Calculated properties

| crystal | space group | system | theory | theoretical smallest valence-to-conduction band gap at the same k-point [eV] | measured |
|---|---|---|---|---|---|
| HgGeF6 | R-3 | - | PBEsol | 2.779 | - |
| ordered Sc0.25Ga0.5Al0.25N | Pmm2 | +2% uniaxial strain along [100] | HSE12s | 4.143 | - |
| Rb3YCl6 | R-3 | - | HLE16 | 5.748 | - |
| Si | C2/m | at 0.5 GPa | ωB97X | 5.828 | Si (diamond, Fd-3m) at ambient pressure: smallest direct gap = 3.4 eV (approximate) |
| LiZnN | F-43m | - | LDA | 0.935 | band gap = 1.91 eV (at an unstated temperature) |
| ordered KCd0.5Zn0.5P | P-6m2 | - | r2SCAN | 0.585 | - |
| SrYCuSe3 | Cmcm | on the lattice of BaYCuSe3 | HSE06 | 2.181 | - |
| ordered Sn0.75Ge0.25O2 | Immm | - | HSE06 | 2.895 | - |
| Cd2HgTe3 | Imm2 | - | HSE06 | 0.943 | - |
| wurtzite-derived Zn2PN3 | - | +1% biaxial strain in the (010) plane | HSE06 | 4.893 | - |
| ordered Mg0.25Zn0.75S | C2/m | - | LC-ωPBE | 6.288 | Mg0.25Zn0.75S (alloy, P63mc): band gap = 3.95 eV (film, 300 K, optical transmission) |
| LaYCu2O4 | P-3m1 | - | r2SCAN | 2.899 | - |